formula	space group	system	functional	result	lab value
Li2AuAlAs2	#33	(001) surface	r2SCAN	specific surface energy 0.56 J/m^2	-
Os2IrAl4	I4/mmm	-	r2SCAN, with independent particles	film extinction coefficient at 365 nm 1.96; film refractive index at 365 nm 3.59	-
KO2	#64	-	HSE06+D3	atomic volume 17.9 Å^3/atom	KO2 (I4/mmm): volume = 18.16 Å³/atom (diffraction)
inverse spinel NiAl2O4	#74	(010) surface	r2SCAN+U	specific surface energy 1.79 J/m^2	-
half-Heusler ZrPdPb	-	temperature: 900, bands: hse06, carriers: electrons, doping: 19	r2SCAN's bands fitted to HSE06's (with spin-orbit coupling)	HSE06 band gap of the underlying bands, including spin–orbit coupling 0.48 eV	-
Mg2TiGeO6	#146	-	HSE06	calculated Eg^dir 5.08 eV; calculated Eg (with SOC) 5.02 eV	-
Y3TaO7	C2221	-	r2SCAN	mass density 6.35 g cm⁻³; formation energy with respect to competing phases -12 meV per atom; cohesive energy (E_coh) 7.37 eV per atom	-
ordered Mg0.5Zn0.5Cl2	#14	(010) surface	r2SCAN	specific surface energy 0.09 J/m^2	-
ThSb2O7	#74	wavelength: 248, thickness: 2000, diameter: 80, bias: 5, gap: HSE06, bands: semilocal	AMSET (on r2SCAN's bands)	electron mobility (μe) in the PD 42.7 cm²/(V s); hole mobility in the photodiode 1.9 cm²/(V s)	-
α-V2O5	#59	-	DD-r2SCANH	difference between the lowest direct and fundamental band gaps (E_dir − Eg) in DD-r2SCANH 0.35 eV	-
LiGa2SbTe2	#119	-	r2SCAN+rVV10	maximum eigenvalue of the hole effective-mass tensor 0.76 m_e; vertical energy spacing from the valence band edge to the next band below 0.00 eV; minimum splitting between the top two valence bands near the VBM 0.00 eV; energy separation between the VBM and the opposite-spin valence band edge 0.00 eV	-
Pr2Co2Al	#15	(11-1) surface	r2SCAN	electron work function 3.00 eV	-
ordered AlSb0.5As0.5	#122	-	r2SCAN+rVV10	net magnetic moment μ 0.00 μ_B/atom	-
Al2BiAs	#122	-	HSE06+D3	net magnetic moment μ 0.00 μ_B/atom	-
CoCuSi4	#166	-	r2SCAN	atomic volume 13.3 Å^3/atom	-
Mg3H4O	#166	-	HSE06	calculated Eg^dir 6.00 eV	-
Be3I4Br2	#33	-	HSE06+D3	calculated Eg^dir 5.22 eV; mass density 4.21 g cm⁻³; formation energy with respect to competing phases 20 meV per atom	-
ordered ScSe0.5S0.5	#194	(10-12) surface	r2SCAN	electron work function 3.03 eV	-
CoNi4Zn2Si8	#87	-	r2SCAN	net magnetic moment μ 0.00 μ_B/atom	-
MgSi9C9	#156	temperature: 300	r2SCAN	lattice thermal conductivity along the most conductive direction at 300 K (BTE, r2SCAN) 139.62 W/mK; average LTC at 300 K excluding isotope scattering, from r2SCAN Boltzmann transport calculations 127.90 W/mK; relative weight of four-phonon processes in the scattering of heat-conducting phonons at 300 K (r2SCAN Boltzmann transport) 3.6 %; thermal-conductivity-weighted median phonon mean free path at 300 K from r2SCAN BTE calculations 99.2 nm; phononic thermal conductivity κph parallel to the crystallographic a axis at 300 K from the BTE at the r2SCAN level 139.62 W/mK; r2SCAN lattice thermal conductivity κL in the b direction at 300 K from the phonon Boltzmann equation 139.62 W/mK	-
Ba9Pb16Zr6Ti2O25Se2S14	Fmm2	-	r2SCAN with the gap of HSE06, with independent particles	film extinction coefficient at 365 nm 2.37; film refractive index at 365 nm 3.58	-
CaHf3B8	#191	(20-21) surface	r2SCAN	electron work function 3.81 eV	-
B2 RuAl	Pm-3m	-	r2SCAN	energy width of the hyperbolic regime 0.00 eV; CIELAB chroma 34; CIELAB L* 63; a* (+ red, − green) 34; yellowness (b*) -1; minimum ħω_p over polarizations 8.02 eV	-
CaCoN	#131	double counting: following, bands: r2scan, kelvin: 600	r2SCAN+DMFT at 600 K, paramagnetic, with an assumed rate for phonons	ρ(T = 600 K) calculated within DMFT 141 uOhm cm; S (DMFT, 600 K) 6 μV K⁻¹	-
Cu3Ge15O26	#6	wavelength: 555, thickness: 200	r2SCAN, from the optical spectrum	plasma frequency ωp of the free electrons 2.07 eV	-
chalcopyrite BeGeN2	-	(102) surface	r2SCAN+rVV10	specific surface energy 2.68 J/m^2	-
MoRe2B	Cmcm	-	PBEsol	shear modulus G 185 GPa; elastic modulus 475 GPa	-
ordered Hf0.25Zr0.75O2	#215	-	r2SCAN	maximum phonon frequency ω_max at the Gamma point (no NAC) 733 cm⁻¹	-
HfSeS	#156	-	r2SCAN+D4	mass density 6.61 g cm⁻³; formation energy with respect to competing phases 2 meV per atom	-
ScCoB2	#63	-	PBEsol	e-ph-limited resistivity at 300 K, minimised over current direction 12.80 uOhm cm; ρ_max/ρ_min over crystal directions 1.63; resistivity due to phonon scattering at 77 K, calculated with Ziman's formula 1.00 uOhm cm; phonon-limited temperature coefficient of resistivity α (300 K) 0.467 % per K; Drude transport lifetime τtr at T = 300 K 15.6 fs; unscreened plasma energy ħω_p calculated with the PBEsol functional 4.28 eV	-
FeAl3N4	P-43m	-	HSE06	calculated bandgap energy 2.91 eV	-
ScHfN2	P63/mmc	-	r2SCAN	mass density 9.12 g cm⁻³; formation energy with respect to competing phases 78 meV per atom; cohesive energy (E_coh) 7.03 eV per atom; total density of states (TDOS) at EF 0.33 per eV per atom	-